## GaB5P3As3 in No. 156
DFT-PBEsol results
a-axis lattice constant: 3.347 Å
c-axis lattice parameter: 17.00 Å
ρ: 4.443 g/cm^3
mean nearest-neighbor separation: 2.036 Å
distance from gallium to the closest atom in its first coordination shell: 2.297 Å
largest Ga–ligand distance in the first coordination shell: 2.404 Å

## Al3ScO6 in No. 146
MACE-MPA-0 (machine-learned potential) results
remark: without LO-TO splitting
highest optical phonon frequency at Γ: 704 cm^-1

## NbTa2CN2 in No. 8, ordered, space group Cm, 67% unlike pairs
DFT-PBE results
ΔEf: -0.88 eV atom⁻¹

## TiHfN2 in No. 187
PET-OMAD-S (machine-learned potential) results
remark: without LO-TO splitting
highest optical phonon frequency at Γ: 681 cm^-1

## ZrHf3O8 in No. 115, (001) biaxial strain, ε = +2.4%
GW (G0W0@PBE) results
calculated Eg: 5.46 eV

## Sc2Ti2O7 in Fd-3m, on the lattice of Yb2Ti2O7
mBJ results
calculated Eg: 3.52 eV

## cubic TiSrO3 in No. 221, biaxially strained by +3% in the (001) plane, cell otherwise fixed
GW (G0W0@PBE) results
calculated lowest direct bandgap: 3.471 eV
experiment: unstrained TiSrO3 (perovskite, Pm-3m): smallest direct gap = 3.75 eV (ellipsometry)

## GaAl2NAs2 in No. 156
PET-OMat-S (machine-learned potential) results
remark: without LO-TO splitting
highest optical phonon frequency at Γ: 662 cm^-1

## NbHf2TiO8 in No. 35
TPSS results
magnetic moment: 0.08 μ_B/atom

## AgScSTe in No. 25
PET-OMat-S+D3(BJ) (machine-learned potential) results
volume: 22.2 Å3/atom

## Ga4ZnMgO8 in No. 216, (110) biaxial strain, ε = +2.4%
HSE06@PBE results
calculated Eg: 3.89 eV
experiment: unstrained Zn0.5Mg0.5Ga2O4 (alloy, spinel, Fd-3m): optical gap = 4.75 eV (single crystal, 298 K, direct, from α² extrapolation, optical absorption)

## Ni8PtFe3 in No. 47, (001) biaxial strain, ε = +3%
DFT-PBE results
DOS near EF (about ±0.4 eV): 0.889 states/eV per atom
spin polarisation of the electronic states near the Fermi level: -57.17 %
largest on-site spin moment: 2.938 Bohr magnetons

## PdAs2 in No. 15
DFT-PBEsol results
ΔEf: -0.27 eV atom⁻¹

## ZrSiTe in No. 129
PBE+D3(BJ) results
a-axis lattice constant: 3.692 Å
c-axis lattice parameter: 9.046 Å
ρ: 6.652 g/cm^3
mean nearest-neighbor separation: 2.765 Å
distance from silicon to the closest atom in its first coordination shell: 2.610 Å
largest Si–ligand distance in the first coordination shell: 2.797 Å
experiment: a = 3.69, c = 9.56 Å (PbFCl type, X-ray diffraction), density = 6.309 g/cm³ (tetragonal, X-ray density from lattice parameters)

## TiPt2NiSi4 in Pm
PET-OMat-S (machine-learned potential) results
G_VRH: 51.00 GPa
Young's modulus E in the Hill approximation: 137.5 GPa

## Ti2CaBaO6 in No. 225
DFT-PBEsol results
G_VRH: 114.9 GPa
Young's modulus E in the Hill approximation: 285.6 GPa
second-order elastic constant C11: 339.3 GPa
second-order elastic constant C12: 107.8 GPa
second-order elastic constant C44: 114.4 GPa